{"formula": "ZrSSe", "case": "atomically thin sheet, biaxially strained in plane by +0.5%", "xc": "HSE06 hybrid DFT", "calculated smallest valence-to-conduction band gap at the same k-point [eV]": 2.063}
{"formula": "Na2NbNO6", "sg": "R32", "case": "at 7.5 GPa", "xc": "HSE06@PBE", "calculated smallest valence-to-conduction band gap at the same k-point [eV]": 3.654}
{"formula": "c-zirconia", "case": "at 3 GPa", "xc": "RPBE", "calculated smallest valence-to-conduction band gap at the same k-point [eV]": 3.825, "experiment": "ZrO2 (monoclinic, P21/c) at ambient pressure: smallest direct gap = 5.3 eV (electron energy loss spectroscopy)"}
{"formula": "WO3", "sg": "P4/nmm", "case": "-3% biaxial strain in the (110) plane", "xc": "TPSS", "calculated smallest valence-to-conduction band gap at the same k-point [eV]": 0.565, "experiment": "unstrained WO3 (P21/c): smallest direct gap = 3.5 eV (direct optical gap, photoelectrochemical)"}
{"formula": "magnesium diselenite", "sg": "C2/c", "xc": "DFT-LDA", "calculated smallest valence-to-conduction band gap at the same k-point [eV]": 3.235}
{"formula": "K3TaO8", "sg": "I-42m", "xc": "HSE06@PBE", "calculated smallest valence-to-conduction band gap at the same k-point [eV]": 5.749}
{"formula": "B4N3P", "sg": "P-6m2", "xc": "HSE06@PBE", "calculated smallest valence-to-conduction band gap at the same k-point [eV]": 0.370}
{"formula": "ordered Ta1.5Nb1.5Br8", "sg": "Cm", "xc": "HSE06 hybrid DFT", "remark": "doubtful: the step to a band edge, which was taken from another method's bands, may not hold here", "calculated smallest valence-to-conduction band gap at the same k-point [eV]": 0.160}
{"formula": "Sr2SnTiO6", "sg": "P4/mmm", "xc": "HSEsol", "calculated smallest valence-to-conduction band gap at the same k-point [eV]": 3.700}
{"formula": "BaPbTiSnO6", "sg": "F-43m", "case": "uniaxial strain ε = +2.4% along [001]", "xc": "DFT (PBE)", "calculated smallest valence-to-conduction band gap at the same k-point [eV]": 2.617}
{"formula": "SnGeSeTe", "sg": "P4mm", "xc": "optB88-vdW", "calculated smallest valence-to-conduction band gap at the same k-point [eV]": 0.409}
{"formula": "In3BN4", "sg": "Pm", "xc": "HSE06 hybrid DFT", "calculated smallest valence-to-conduction band gap at the same k-point [eV]": 1.164}
{"formula": "ordered Hf0.5Ti0.5O2", "sg": "Pmc2_1", "case": "+1.5% biaxial strain in (100), no Poisson relaxation", "xc": "r2SCAN meta-GGA", "calculated smallest valence-to-conduction band gap at the same k-point [eV]": 3.327}
{"formula": "NaTa3O8", "sg": "Pmmn", "case": "uniaxial strain ε = +2.4% along [010]", "xc": "HSE06@PBE", "calculated smallest valence-to-conduction band gap at the same k-point [eV]": 5.083}
{"formula": "rutile titanium dioxide", "sg": "P4_2/mnm", "xc": "DFT (PBEsol)", "calculated smallest valence-to-conduction band gap at the same k-point [eV]": 1.857, "experiment": "smallest direct gap = 3.2 eV (rutile)"}
{"formula": "GaP", "sg": "R-3m", "xc": "GW (G₀W₀@PBEsol)", "calculated smallest valence-to-conduction band gap at the same k-point [eV]": 1.735, "experiment": "GaP (F-43m): smallest direct gap = 2.78 eV (298 K, at zone centre)"}